DFT results

DFT-PBEsol run on tetragonal HfFe4Zn2Ge [No. 123] (remark: doubtful: it relaxed to a cell whose proportions differ from the given one's by over 8%) finished: volume = 12.4 Å³ per atom
DFT-PBEsol run on hexagonal Ba4Ir2AuZn [No. 187] finished: volume = 36.1 Å³ per atom
SCAN run on orthorhombic Cr2B3 [No. 63] finished: density of states within about 0.2 eV of the Fermi level = 0.560 states/eV per atom
DFT-HSE06 run on MgTiGa2 [P4/mmm] finished: volume = 16.2 Å³ per atom
PET-MAD-S 1.6 (machine-learned potential) run on monoclinic Pb5Ge4Si7 [No. 6] finished: volume = 26.3 Å³ per atom
DFT-r2SCAN run on Sr2BiSbO6 [R-3], at 8 GPa finished: volume = 14.1 Å³ per atom
DFT-r2SCAN run on monoclinic Ba2Au2Zn [No. 12] finished: volume = 30.5 Å³ per atom
r2SCAN+rVV10 run on VCrP [P-31m] finished: energy of formation = -0.18 eV per atom
DFT-PBEsol run on AlYCu2 [Fm-3m] finished: energy of formation = -0.36 eV per atom
optB88-vdW run on triclinic gallium orthoniobate (GaNbO4) [No. 1], P1 ordering, 65% unlike pairs (remark: doubtful: it includes the strain energy of another functional's geometry) finished: energy relative to the C2/m order = 53.69 meV/atom
DFT-PBEsol run on orthorhombic Sr3Ni2O5 [No. 65] (remark: doubtful) finished: energy of formation = -2.01 eV per atom
DFT-PBEsol run on Li6TaBiO8 [Fmm2], -3% uniaxial strain along [010], other dimensions held finished: mean electron mass = 1.01 electron masses
DFT-HSE06 run on scheelite-type barium molybdate(VI) [No. 88], -1.5% biaxial strain parallel to (001) finished: volume = 16.6 Å³ per atom [measured: unstrained BaMoO4 (I41/a): volume 16.67 Å³/atom (298 K, diffraction)]
r2SCAN-L run on trigonal ZrPt2Se4Te2 [No. 156] (remark: doubtful: it includes the strain energy of another functional's geometry) finished: energy of formation = -0.67 eV per atom
DFT-r2SCAN run on tetragonal Ga2AlAs3 [No. 119], +2.4% biaxial strain parallel to (001), zero out-of-plane strain finished: mean distance to the nearest neighbour = 2.493 Å, shortest distance from Al to its first shell of neighbours = 2.491 Å, longest distance from Al to its first shell of neighbours = 2.491 Å
MACE-MPA-0 (machine-learned potential) run on hexagonal Zr3TiSb4 [No. 187], P-6m2 ordering, 0% unlike pairs finished: volume = 23.9 Å³ per atom
DFT-HSE06 run on orthorhombic Au3AgIn3Sb2 [No. 20] finished: energy of formation = -0.12 eV per atom
optPBE-vdW run on tetragonal MnFe2Si [No. 131] finished: density of states within about 0.4 eV of the Fermi level = 0.896 states/eV per atom, spin polarisation near the Fermi level = 71.68 %, largest spin moment on one atom = 2.621 μB
DFT (LDA) run on AlCl3 [P21/c], at 8 GPa finished: hole mass (harmonic mean over directions) = 1.185 m_e
mBJ run on orthorhombic Al5Ga3N8 [No. 21] (remark: doubtful) finished: hole mass (harmonic mean over directions) = 0.645 m_e
MACE-MPA-0 (machine-learned potential) run on trigonal BaLaP2O8 [No. 164] finished: energy of formation = -2.85 eV per atom
HSEsol run on sanmartinite (zinc tungsten oxide), uniaxial strain ∥ [001]: +2% finished: calculated band gap = 4.38 eV
WC run on cubic PmPo [No. 225] finished: density of states within about 0.2 eV of the Fermi level = 15.67 states/eV per atom, mean Fermi velocity = 0.274 10⁵ m/s
DFT-PBEsol run on rhombohedral AlB4NAs4 [No. 160], at 5 GPa finished: volume = 12.9 Å³ per atom